With r2SCAN, we obtain for ZrWMo (Imma) a formation energy of -0.13 eV/atom.

With HSE06 with spin-orbit coupling, we obtain for BiScTe3 (R3m) a band gap by HSE06 with spin-orbit coupling of 0.02 eV.

Calculations on RbZnCl3 (#4) with r2SCAN yield a bulk modulus of 11 GPa.

With r2SCAN, we obtain for Er3CuAu2Al3 (#189) (remark: 4f moments left out) a magnetic moment of 0.00 μB/atom.

Calculations on Mg2SeS (P-4m2) with r2SCAN yield a depth of the self-trapped hole's level of 0.81 eV and a hole self-trapping energy of 0.29 eV.

With r2SCAN, we obtain for Cu6Hg3Sb4S12 (R3) a bulk modulus of 59 GPa.

Calculations on Na2CuO2 (#71) with r2SCAN yield a magnetic moment of 0.00 μB/atom.

With r2SCAN+rVV10, we obtain for InTe2 (#164) an exfoliation energy of 30.0 meV/Å² and an exfoliation energy without the dispersion term of 16.4 meV/Å².

Calculations on CaGeF6 (#148) with r2SCAN yield a volume of 14.2 Å³/atom.

Calculations on a (111) slab of La2IrGa (#38) with r2SCAN yield a surface energy of 0.88 J/m2.

Calculations on Cu4O3 (I41/amd) with r2SCAN yield a gain of a non-collinear order over the lowest collinear one of 0.0 meV per magnetic atom, a gain of a non-collinear order with the crystal held of 0.0 meV per magnetic atom, a gain of a non-coplanar order over the lowest flat or collinear one of 0.0 meV per magnetic atom, a gain of the lowest order found, collinear or not, over the try's own of 0.0 meV per magnetic atom, a net moment per magnetic atom with spins free to turn of 0.00 μB and a magnetisation with spins free to turn of 0.00 T.

Calculations on a (210) slab of La3GaC (#221) with r2SCAN yield a surface energy of 0.83 J/m2.

Calculations on a neutral O vacancy defect (Vac_O) in Bi2Ga4O9 (#55) (O-rich regime) with r2SCAN yield a formation energy of 4.15 eV.

With r2SCAN+rVV10, we obtain for the (114) surface of K3Hg8In3 (Immm) a surface energy of 0.50 J/m2.

With the study of doping limits (r2SCAN+rVV10, against HSE06's band edges), we obtain for Zn4Se3S (P-43m) a p-type doping limit above the valence-band top of -0.48 eV and a n-type doping limit below the conduction-band bottom of 0.00 eV.

Calculations on Sr2Ir3O8 (#12) with r2SCAN yield a magnetisation of 0.00 T.

With RPBE, we obtain for a (001) slab of PrPdHg5 (#123) (remark: on (001), next to Pd) a barrier to splitting gaseous H2S in RPBE of 0.61 eV, a transition-state energy for splitting H2S in RPBE of 0.61 eV and an energy of H2S's fragments side by side in RPBE of 0.21 eV.

Calculations on Sc9Tl3C2 (#164) with r2SCAN+rVV10 yield an elongation of the equilibrium shape of 1, a flatness of the equilibrium shape of 1.089, a share of the equilibrium shape on its main form of face of 35 %, a mean surface energy of the equilibrium shape of 1.61 J/m², a formation energy of a 5 nm particle of -0.386 eV per atom and a sphericity of the equilibrium shape of 0.95.

With r2SCAN, we obtain for the (10-12) surface of ScRuAl (P-6m2) a surface energy of 1.23 J/m2.

With r2SCAN, we obtain for BeO (F-43m) a density of 3.04 g/cm³, an energy above competing phases of 7 meV/atom and a cohesive energy of 6.29 eV/atom. Experimentally, BeO (P63mc) has a cohesive energy of 281 kcal/mol (experimental atomization energy per formula unit). Experimentally, BeO (bromellite, P63mc) has a density of 3.02 g/cm³.

With HSE06, we obtain for normal spinel magnesium orthostannate a calculated least direct gap of 3.77 eV and a calculated band gap with spin-orbit coupling of 3.76 eV.

Calculations on TlSbP2S6 (#4) with r2SCAN+rVV10 yield a volume of 24.2 Å³/atom.

Calculations on Mn31NbN32 (I4/mmm) with r2SCAN yield a magnetic moment of 0.06 μB/atom.

Calculations on Ta3Sn (Pm-3n) with r2SCAN+rVV10 yield a formation energy of -0.11 eV/atom.

With r2SCAN+rVV10, we obtain for Y2TeSe (R3m) a density of 6.08 g/cm³, an energy above competing phases of 15 meV/atom, a cohesive energy of 5.31 eV/atom and a states at Fermi level of 0.10 per eV per atom.

Calculations on DyGa3 (#166) with r2SCAN yield a volume of 18.9 Å³/atom. In the lab, DyGa3 (Pm-3m) shows a volume of 19.48 Å³/atom (diffraction).

With PBEsol, we obtain for SrIrIn2 (#63) a density of 9.01 g/cm³, an energy above competing phases of -31 meV/atom and a states at Fermi level of 0.45 per eV per atom.

Calculations on Ba2LaCu2TaO8 (P4/mmm) with r2SCAN (remark: with most of the surface rearranged) yield an elongation of the equilibrium shape of 1, a flatness of the equilibrium shape of 1.16, a mean surface energy of the equilibrium shape of 1.015 J/m², a formation energy of a 5 nm particle of -2.541 eV per atom and a sphericity of the equilibrium shape of 0.92.

Calculations on kesterite Ag2ZnGeS4 with HSE06 yield a formation energy of -0.50 eV/atom. In experiments on Ag2ZnGeS4 (phase not stated), the formation enthalpy is -448.9 kJ/mol (298.15 K, from equilibrium with GeS, Ge and ZnS, extrapolated from about 500 K, EMF of galvanic cells).

Calculations on Sb2TeSe2 (R-3m) (orbitals: Sb Se Te) with r2SCAN+D4 yield a calculated band gap of a free layer of 1.05 eV.

With r2SCAN, we obtain for Ca12Ti11Si(BO3)24 (#2) a density of 3.27 g/cm³, an energy above competing phases of 11 meV/atom and a cohesive energy of 6.63 eV/atom.

Calculations on ZnAlSbTe (#25) with G0W0@r2SCAN yield a calculated band gap by G0W0 of 1.61 eV.